First-principles data

PET-OMat-S (machine-learned potential) run on trigonal NbSi₅C₆ (P3m1, No. 156) finished: Voigt–Reuss–Hill shear modulus = 113.2 GPa, Young's modulus (Voigt–Reuss–Hill average) = 285.4 GPa, elastic constant C11 = 408.6 GPa, elastic constant C12 = 97.12 GPa, elastic constant C13 = 82.13 GPa, elastic constant C33 = 452.7 GPa
MACE-MPA-0 (machine-learned potential) run on rhombohedral AgZn (R-3m, No. 166) finished: E − E(CsCl-type) = 8.50 meV/atom
PET-OMAD-S (machine-learned potential) run on rhombohedral ordered Sn₀.₁₂₅Ge₀.₆₂₅Si₀.₂₅ (R3m, No. 160), +1.5% biaxial strain in the (0001) plane, other dimensions held finished: strain energy per atom = 4.865 meV/atom, half-trace of the in-plane stress tensor (compression negative) = 2.159 GPa
DFT (PBE) run on Ca2Si3C (R32), -1.2% uniaxial strain along [1-100] finished: mean atomic volume = 18 Å³ per atom
DFT-LDA run on tetragonal SrYGaO₄ (I4mm, No. 107), at 4 GPa finished: electron effective mass = 0.57 m_0
DFT (PBE) run on Al3GaAs4 (P-43m), +4.5% biaxial strain in the (111) plane, other dimensions held finished: mean nearest-neighbor separation = 2.520 Å, distance from gallium to the closest atom in its first coordination shell = 2.533 Å, longest Ga bond length in the first coordination shell = 2.592 Å
DFT (PBE) run on monoclinic IrCo (Pm, No. 6), -1% biaxial strain in the (010) plane finished: magnetization M = 0.8 Bohr magnetons per atom
revPBE run on trigonal MnRuCo₂Pb₂ (P-3m1, No. 164) finished: magnetization M = 0.9 Bohr magnetons per atom
DFT (PBE) run on cubic GdN (gadolinium nitride) (Fm-3m, No. 225) finished: largest atomic spin magnetic moment = 6.804 μ_B [measured: GdN (Fm-3m): ordered moment 7 μB (film, 79.4 nm, for Gd, SQUID saturation magnetisation)]
PBE+U run on Sb2Cr4O11 (C2/m) finished: magnetization M = 0.5 Bohr magnetons per atom
DFT-LDA run on rock salt zirconium nitride (Fm-3m, No. 225) finished: mean atomic volume = 12 Å³ per atom [measured: volume 11.99 Å³/atom (diffraction)]
MACE-MPA-0 (machine-learned potential) run on ordered W₀.₅Mo₀.₅S₂, freestanding sheet, -0.75% uniaxial strain along a shortest lattice vector finished: strain energy per atom = 0.776 meV/atom, σ_2D (uniaxial, tensile positive) = -1.130 N/m
DFT (PBE) run on PbNb2O6 (R3), +1% biaxial strain in the (0001) plane (remark: doubtful) finished: electron effective mass = 4.05 m_0
DFT (PBEsol) run on Hg6Si2O7 (C2/m), +1% uniaxial strain along [010] (remark: doubtful: the k-points may have missed a band edge, or a crossing of bands) finished: electron effective mass = 0.47 m_0
PET-MAD-S 1.6 (machine-learned potential) run on rhombohedral ordered InP₀.₂As₀.₈ (R3m, No. 160) finished: heat of formation = -0.4 eV per atom
LDA (VWN) run on TaNb3C4 (Cmmm) finished: DOS near E_F (about ±0.2 eV) = 0.349 states/eV per atom